Computed values

DFT (PBEsol) gives Sr2Pb2SiGe (Imma) (on the lattice of Sr2Ca2SiGe) an electronic density of states near the Fermi level (within about 0.4 eV) of 0.615 states/eV per atom.
vdW-DF2 predicts that Mg3 Se3 Te4 Zn4 (R3m, rhombohedral) (remark: doubtful: it includes the strain energy of another functional's geometry) has an E_f of -0.77 eV per atom.
r2SCAN+D3(BJ) gives C6H2Br2N2O (P212121) (at 2 GPa) a m_e* of 3.36 m_0.
hybrid DFT (HSE06) predicts that Mo2 S8 Ti1 (C2/m, monoclinic) (in the unit cell of ZrMo₂S₈) has an electronic density of states near the Fermi level (within about 0.4 eV) of 0.104 states/eV per atom.
hybrid DFT (HSE06) gives Ir1 Pt1 Si2 (Pmc2₁, orthorhombic) a volume of 14.5 A^3/atom.
hybrid DFT (HSE06) predicts that LuSeO3F (P-1) (-1.5% biaxial strain in the (001) plane) has a volume of 15.7 A^3/atom.
DFT (r2SCAN) predicts that PdAl3Bi3 (I4mm) (on the lattice of PdIn3Bi3) (remark: doubtful: a control may not isolate what it is meant to, or may not be quite as described) has a mean NN distance of 2.890 Å and an Al-site bond distance averaged over the first neighbor shell of 2.928 Å.
DFT (PBEsol) predicts that BaAg2ZnSn (Imm2) has an E_f of -0.30 eV per atom.
MACE-MPA-0 (machine-learned potential) gives Cd2 Ga2 O5 (R3m, rhombohedral) a volume of 13.1 A^3/atom.
DFT (PBEsol) predicts that SnZn4Se5 (I4/mmm) (at 10 GPa) has a volume of 17.9 A^3/atom.
DFT (PBEsol) predicts that CuPdAu2In (P3m1) has a theoretical band-gap energy of 0.00 eV.
hybrid DFT (HSE06) gives Ag1 Co7 Ta4 (R3̄m, rhombohedral) (under uniaxial strain of -3% in the [11̄00] direction, other dimensions fixed) an electronic density of states near the Fermi level (within about 0.4 eV) of 0.522 states/eV per atom, a spin polarisation of the electronic states near the Fermi level of 13.48 % and a largest on-site spin moment of 2.086 μB.
DFT (r2SCAN) gives As1 F3 Ge3 O4 (R3, rhombohedral) an orientationally averaged effective hole mass (harmonic average) of 2.346 m_0.
DFT (PBEsol) gives C15 TiCo₂ a volume of 11.7 A^3/atom. Experiment gives it a volume of 12.55 Å³/atom (diffraction).
DFT (PBEsol) predicts that Bi2 K1 O6 Ru1 (R3, rhombohedral) (-1.2% (0001) biaxial strain) has a reflectance R at λ = 589 nm of 19.91 %, a n(589 nm) of 2.186, an Im(ñ) at 589 nm of 0.876, a n(193 nm) of 1.737 and an Im(ñ) at 193 nm of 1.763.
rMS-RPBEl gives As1 Ga2 In1 N1 P1 (Pm, monoclinic) (Pm atomic arrangement with 56% mixed pairs) a theoretical band-gap energy of 0.00 eV.
DFT (r2SCAN) gives S1 Sn5 Te4 (Imm2, orthorhombic) (+3% (100) biaxial strain) a lattice constant a of 4.330 Å, a b of 32.25 Å, a c-axis length of 4.735 Å, a ρ of 5.705 g/cm³, a mean NN distance of 2.943 Å and a minimum distance from Sn to its nearest neighbors of 2.714 Å.
r2SCAN+rVV10 predicts that Co3 Mo1 W2 (Pmm2, orthorhombic) (at p = 1.5 GPa) has a volume of 12.8 A^3/atom.
DFT (PBEsol) predicts that Co1 Fe6 W1 (Fmmm, orthorhombic) (remark: doubtful) has a magnetic moment of 0.18 μB per atom.
DFT (LDA) gives Al1 Cs1 Se2 (C2/c, monoclinic) a m_e* of 0.26 m_0.
LDA+SOC gives AuBe5-type LuCu₅ an E_f of -0.19 eV per atom. In the lab, LuCu5 (F-43m) shows a formation enthalpy of -112.8 kJ/mol (powder, direct synthesis calorimetry).
DFT (PBEsol) predicts that ZrSi3CGe3 (P3m1) has a volume of 19.6 A^3/atom.
MACE-MPA-0 (machine-learned potential) gives Co1 In2 Ir1 (P4/mmm, tetragonal) (remark: without LO-TO splitting) a maximum zone-center phonon frequency (no LO-TO splitting) of 182 cm-1.
DFT (LDA) gives BeCdZnSe3 (Imm2) (-2.4% uniaxial strain along [010]) a volume of 21.3 A^3/atom.